- Li2AgHF2 [P-3m1], -1.5% biaxial strain in the (0001) plane: PBE+D3(BJ) calculated energy gap 0.0 eV
- Bi$_{2}$SeTe$_{2}$, atomically thin sheet, uniaxial ΔL/L$_{0}$ = -2% along the in-plane direction orthogonal to a shortest lattice vector: HSE06@PBE calculated energy gap 1.5 eV
- SnLi$_{2}$F$_{6}$ [No. 162], +1% strain along [11$\bar{2}$0], no Poisson relaxation: HSE06 calculated energy gap 7.3 eV
- V$_{2}$GaAlSe$_{8}$ [No. 5]: revPBE calculated energy gap 0.2 eV
- wurtzite CdS: PBE calculated energy gap 1.1 eV [expt.: band gap 2.41 eV]
- TlTi$_{3}$C [No. 221], with the lattice vectors of Ti$_{3}$AlC: RPBE calculated energy gap 0.0 eV
- rock-salt HfC, +3% biaxial strain in (110), no Poisson relaxation: AM05 calculated energy gap 0.0 eV
- zinc-blende GaP, uniaxial strain ∥ [110]: +2%: PBE+D3 calculated energy gap 1.4 eV [expt.: unstrained GaP (F-43m): band gap 2.24 eV (300 K)]
- SrNa$_{2}$GeS$_{4}$ [No. 121], uniaxial strain ∥ [001]: +3%: GW (G0W0@PBE) calculated energy gap 4.2 eV [expt.: unstrained SrNa2GeS4 (R3c): optical gap 3.8 eV (at an unstated temperature, from the absorption edge)]
- CdP$_{2}$ [No. 98]: PBEsol calculated energy gap 0.7 eV [expt.: CdP2 (phase not stated): band gap 2.02 eV]
- VHfSe$_{4}$ [No. 14]: HSE06 calculated energy gap 0.0 eV
- wurtzite CdO [P63mc]: HSEsol calculated energy gap 1.0 eV [expt.: CdO (Fm-3m): optical gap 2.3 eV (direct)]